Computed values

rSCAN run on zinc-blende GaP [F-43m] finished: V/N = 20.5 Å³/atom [observed: volume 20.24 Å³/atom (diffraction)]
Stillinger-Weber (force field) run on ordered Cd₀.₅Zn₀.₅Se₀.₅Te₀.₅ [Pmm2] finished: V/N = 28.0 Å³/atom
PET-OMAD-S (machine-learned potential) run on cubic Cs₃Sb [Fm-3m], pressurized to 1.5 GPa finished: V/N = 41.4 Å³/atom
CHGNet 0.3.0 (machine-learned potential) run on Co₅Pd₃Si₂Ge₂ [Pmm2], pressurized to 4.5 GPa (remark: doubtful: it relaxed to a cell whose proportions differ from the given one's by over 8%) finished: V/N = 12.5 Å³/atom
optB88-vdW run on HgGaS₂Cl [P2/m] (remark: doubtful: it relaxed to a cell whose proportions differ from the given one's by over 8%) finished: V/N = 24.3 Å³/atom
PET-MAD-S 1.6 (machine-learned potential) run on In₄NPSb₂ [R3m] finished: V/N = 27.1 Å³/atom
optB88-vdW run on ordered CoGa₀.₅Al₀.₅ [P4/mmm], +1.6% (100) biaxial strain finished: V/N = 12.0 Å³/atom
PET-MAD-S 1.6 (machine-learned potential) run on AgInCuSn [Pm], at 1.5 GPa finished: V/N = 19.5 Å³/atom